DFT results

Within r2SCANh, the calcium zinc oxide Ca$_4$ZnO$_5$ (space group R$\bar{3}$m) is found to have a theoretical direct band gap of 4.86 eV, a calculated density of 3.97 g/cm3 and a formation energy with respect to competing phases of 55 meV per atom. Within DFT-r2SCAN, the Tb-Fe-Ga compound Tb$_2$FeGa$_6$ (space group Fm$\bar{3}$m) (remark: 4f moments left out) is found to have a net magnetization of 0.25 μB/atom. Within DFT-r2SCAN, NiRh3 (space group I4/mmm) is found to have a formation energy per atom of 0.02 eV/atom. Within DFT-r2SCAN, the aluminum niobium oxide AlNbO$_4$ (space group C2/m) is found to have a formation energy per atom of -3.02 eV/atom. Within DFT-r2SCAN, GaV2MoO6 (space group R3) is found to have a theoretical bandgap of 0.41 eV. A (1 0 0) slab of silver magnesium fluoride Ag$_3$Mg$_4$F$_{12}$ (space group Im$\bar{3}$) was studied in DFT-r2SCAN, where its surface energy σ equals 0.56 J/m2. the manganese zinc germanide MnZnGe (space group F$\bar{4}$3m) was studied in DFT-r2SCAN, where its G equals 13 GPa and its elastic modulus (E) equals 37 GPa. stannite-type InZn$_2$CuSe$_4$ (light: 638, lifetime: 1, gap: HSE06, bands: semilocal, hole mobility: 5.7) was studied in a device simulation on DFT inputs (remark: with an input set by hand), where its hole mobility μ$_p$ in the solar cell equals 5.7 cm2/V·s. Within DFT-r2SCAN, ferroelectric NbLiO$_3$ is found to have a G of 67 GPa and an elastic modulus (E) of 169 GPa. In experiments on NbLiO3 (R3c), the shear modulus is 68 GPa and the Young's modulus is 170 GPa. The (105) surface of Ti5In4Al (space group P4/mmm) was studied in DFT-r2SCAN, where its surface energy σ equals 1.21 J/m2. Within DFT-r2SCAN, the rhodium boride Rh$_3$B (space group Pnma) is found to have a bulk modulus K of 272 GPa. the palladium gold oxide PdAuO$_2$ (space group C2/m) was studied in r2SCAN+rVV10, where its theoretical bandgap equals 0.00 eV. Within DFT-r2SCAN, the titanium tantalum carbide TiTa$_5$C$_3$ (space group C2/m) is found to have a calculated density of 13.18 g/cm3, a formation energy with respect to competing phases of 115 meV per atom, an atomization energy per atom of 8.07 eV/atom and a DOS at E$_F$ of 0.42 per eV per atom. Within DFT-r2SCAN, AgCdF3 (space group R3c) is found to have a cell volume per atom of 15.0 Å³/atom. cubic Tm$_2$O$_3$ was studied in DFT-r2SCAN, where its cell volume per atom equals 14.0 Å³/atom. Experiment gives it a volume of 14.43 Å³/atom (diffraction). the samarium iridium germanide Sm$_2$Ir$_3$Ge$_5$ (space group Ibam) was studied in DFT-r2SCAN, where its formation energy per atom equals -0.81 eV/atom. the magnesium tungsten oxide Mg$_2$WO$_5$ (space group Cmcm) was studied in DFT-r2SCAN, where its calculated density equals 5.42 g/cm3, its formation energy with respect to competing phases equals 74 meV per atom and its atomization energy per atom equals 5.86 eV/atom. Measurements on Mg2WO5 (monoclinic) find a density of 5.6 g/cm³. Within AFQMC on cohesion (with the RPA's size correction), LiBC (space group P63/mmc) is found to have an atomisation energy per atom calculated with AFQMC of 5.49 eV/atom and a relative correlation contribution to the cohesive energy of 27 %. A (1 0 0) slab of AgAsF$_6$ (space group Fm$\bar{3}$m) was studied in DFT-r2SCAN, where its surface energy σ equals 0.11 J/m2. Within DFT-HSE06, TiVO3 (space group R-3) is found to have a net magnetization of 0.00 μB/atom. the barium niobium oxide Ba$_2$Nb$_5$O$_9$ (space group P4/mmm) was studied in DFT-r2SCAN, where its bulk modulus K equals 194 GPa. the scandium hafnium silicide ScHfSi$_2$ (space group Amm2) was studied in DFT-r2SCAN, where its net magnetization equals 0.00 μB/atom. Within r2SCAN+rVV10, LiTlCl2 (space group Cmcm) is found to have a cell volume per atom of 24.9 Å³/atom. the barium lanthanum yttrium oxide BaLa$_2$Y$_2$O$_7$ (space group P4$_2$/mnm) was studied in DFT-HSE06, where its theoretical direct band gap equals 5.22 eV, its calculated density equals 5.96 g/cm3 and its formation energy with respect to competing phases equals 29 meV per atom.